First-principles data

SrHI, Se substituting for I in a sheet, 1 in 8; r2SCAN+rVV10; substitution energy 2.12 eV
(10-10) BaGe2Pd surface (#166), 12.4 Å thick layer; r2SCAN; mean distance to the nearest neighbour 2.721 Å; distance between the film's outermost nuclei 11.33 Å; shortest distance between two atoms 2.431 Å
Ca2Cu4Ga3Zn (#115), neutral Cu_Ga (5-fold site), vs. pure elements, 30 atoms/cell; r2SCAN; formation energy 1.05 eV
palladium diselenide (#61); PBEsol; lattice constant a 6.138 Å; lattice constant b 6.141 Å; lattice constant c 6.141 Å [experimental value: a = 5.77, b = 5.91, c = 7.73 Å (orthorhombic puckered pentagonal layered, single crystal, 300 K, Pbca setting, single-crystal X-ray diffraction, on the paper's own axes)]
(110) AlMgPt2 surface (#123), 8.2 Å thick layer; HSE12s+SOC; calculated band gap 0.00 eV
ordered MoS1.25Se0.75 (#156), neutral Se_S (site 1 of 5), vs. pure elements, 36 atoms/cell; r2SCAN+D3(BJ); formation energy 0.43 eV
Ga3In4N7 (#119); PBEsol; shear modulus (Hill average) 69.14 GPa; Young's modulus (Hill average) 180.5 GPa; elastic constant C11 270.6 GPa; elastic constant C12 62.67 GPa; elastic constant C13 128.5 GPa
(11-20) LaNi2ScSi2 surface (#164), 6.2 Å thick layer; r2SCAN; density of states within about 0.2 eV of the Fermi level 0.732 states/eV per atom
As7Ga2In6Sb (#8), neutral As_Ga (site 2 of 2), vs. pure elements, 48 atoms/cell; r2SCAN; formation energy 1.81 eV
MoPtSe6V (#8), 2D slab, N = 2 layers; r2SCAN+rVV10; density of states within about 0.2 eV of the Fermi level 0.407 states/eV per atom
In7As2Sb5 (P1); HSE12s (remark: doubtful: the step to a band edge, which was taken from another method's bands, may not hold here); calculated gap between filled and empty levels 0.145 eV
PdTe4V (#8), 2D slab, 1-layer; optB86b-vdW; density of states within about 0.2 eV of the Fermi level 0.693 states/eV per atom; spin polarisation near the Fermi level 39.98 %; largest spin moment on one atom 0.966 μB
Ba2WO3F4 (Cc), H substituting for F (site 3 of 4), 1 in 16; HSE06; lattice constant a 11.55 Å; lattice constant b 9.479 Å; lattice constant c 7.191 Å; mean distance from the doped site to its 8 nearest neighbours 2.862 Å; change in volume per atom 0.119 %
Cd2Hg3S3Se2 (Imm2), (010) surface, 8.5 Å film; LDA; electron affinity 4.83 eV
In2GeTe6 (C2/c); PBEsol; shortest distance between two atoms 2.593 Å
Mo3Ta4 (#139), Zr_Ta (14-fold site), 1/20 substitution; HSE06; density of states within about 0.4 eV of the Fermi level 0.794 states/eV per atom
ScCo4Al8 (I4/mmm), neutral Sc-on-Co antisite, 26-atom cell, from the pure elements; SevenNet-l3i5 (machine-learned potential); formation energy 2.35 eV
(001) CaCu4P2 surface (#136), 9.4 Å thick layer; r2SCAN; work function 4.14 eV
Al4Ga4Mg5 (#87); r2SCAN; density of states within about 0.4 eV of the Fermi level 0.338 states/eV per atom
AuGa4Ge3Sr2 (#115); HSEsol; density of states within about 0.4 eV of the Fermi level 0.267 states/eV per atom
osmium(IV) chloride (#65); r2SCAN+D3(BJ)-ATM; largest spin moment on one atom 1.192 μB
NiAs-type titanium monosulphide, Au_Ti, 1/18 substitution; r2SCAN+SOC; substitution energy 4.07 eV
As3Sn3Y10 (#189), neutral H_i, supercell of 32 atoms; OFR2; density of states within about 0.4 eV of the Fermi level 0.685 states/eV per atom
PdSr2Zn (#160), neutral Zn_i, supercell of 28 atoms; r2SCAN; largest shift of a host atom 0.046 Å